Compound & Space group & Theory & Result & measured \\
\hline
MoCd$_8$Hg$_2$LiS$_{12}$ & #1 & HSE06 & calculated minimum direct band gap 0.79 eV & - \\
antifluorite dilithium telluride & - & HSE06 & calculated minimum direct band gap 4.04 eV & - \\
In$_4$TeSe$_3$ & #166 & HSE06 & calculated minimum direct band gap 1.03 eV; calculated E$_g$ (with SOC) 0.98 eV & - \\
TaRhO$_4$ & #109 & HSE06 & calculated minimum direct band gap 2.77 eV; calculated E$_g$ (with SOC) 2.73 eV & - \\
InAl3P4 & P-43m & r²SCAN & calculated minimum direct band gap 2.05 eV & - \\
Mn$_2$Y$_2$Ca$_2$O$_9$ & #150 & HSE06 & calculated minimum direct band gap 4.00 eV; ρ$_{calc}$ 4.78 g/cm³; formation energy ΔE$_{cp}$ relative to the most competing phases 67 meV/atom & - \\
TiMgK$_2$O$_4$ & #82 & HSE06 & calculated minimum direct band gap 5.60 eV; ρ$_{calc}$ 2.73 g/cm³; formation energy ΔE$_{cp}$ relative to the most competing phases 21 meV/atom & - \\
K2MgI2Br2 & I4/mmm & r²SCAN & calculated minimum direct band gap 3.99 eV & - \\
Po$_4$O$_{16}$SeTe$_3$ & #1 & HSE06 & calculated minimum direct band gap 3.34 eV & - \\
Ag$_2$CdO$_4$C & #51 & HSE06 & calculated minimum direct band gap 1.83 eV & - \\
Al$_3$GaN$_4$ & #186 & HSE06 & calculated minimum direct band gap 4.94 eV; calculated E$_g$ (with SOC) 4.94 eV & Al3GaN4 (alloy, P63mc): band gap 5.2 eV (film, doped, 295 K, photoluminescence) \\
KAl11O16F2 & R-3m & r²SCAN & calculated minimum direct band gap 6.08 eV & - \\